formula; space group; system; functional; remark; result; observed
Co2NbB4; Immm; -; r²SCAN; -; "equilibrium crystal shape (ECS) elongation 1.06; flatness of the Wulff polyhedron 1.01; fractional area of the dominant set of symmetry-equivalent faces on the Wulff polyhedron 58 %; weighted surface energy γ̄ (Wulff shape) 2.69 J m-2; formation energy at a particle size of 5 nm -0.298 eV/atom; sphericity Ψ of the equilibrium particle shape 0.92"; -
ScNb2Al4; I4/mmm; (103) surface; GGA-PBEsol; -; WF 3.89 eV; -
HfTa5C5; C2/m; -; r²SCAN; -; K_0 290 GPa; -
Ca2GaSbO6; P21/c; -; the study of doping limits (r2SCAN, against HSE06's band edges); -; "p-type pinning level E_pin − E_VBM 1.94 eV; E_CBM − E_pin for n-type doping 0.50 eV"; -
Rb3Bi2I6Cl3; P-3m1; -; HSE06; -; "theoretical minimum direct band gap 2.67 eV; theoretical energy gap including spin-orbit interaction 1.89 eV"; -
Al2Te3 (aluminium telluride); Cc; elements: metals; r²SCAN; another defect is cheaper; lowest formation energy of an A_B + B_A antisite defect pair 3.88 eV; -
ordered Rb3Hg0.125Cd0.875I5; I-4m2; -; HSEsol; -; "theoretical energy gap including spin-orbit interaction 3.11 eV; crystallographic density D_x 4.30 g cm⁻³; energy relative to competing phases 16 meV per atom"; -
hexagonal zirconium monophosphide; -; -; r²SCAN; -; cell volume per atom 18.7 Å³/atom; ZrP (Fm-3m): volume 18.30 Å³/atom (diffraction)
Hf5Se4; I4/m; (110)-oriented surface; r²SCAN; on (110), next to Hf; "H2O dissociation barrier relative to the adsorbed molecule at the r2SCAN level 0.53 eV; E_ads(dissociated H2O, adjacent fragments, r2SCAN) -2.07 eV; r2SCAN transition-state energy for H2O dissociation -0.176 eV"; -
Ga3CuLa; P4/nmm; -; r²SCAN; -; "crystallographic density D_x 7.09 g cm⁻³; energy relative to competing phases 53 meV per atom; E_coh 3.82 eV/atom; N(E_F) 0.39 per eV per atom"; -
orthorhombic calcium zirconium oxide; Pnma; -; an optimally tuned hybrid (PBE-based, with a spin-orbit correction); -; theoretical band gap indirectness (E_dir − E_g) from the optimally tuned hybrid 0.00 eV; -
GaBe2Ti2; Cmmm; (041)-oriented surface; r²SCAN; -; surface energy σ 2.16 J m-2; -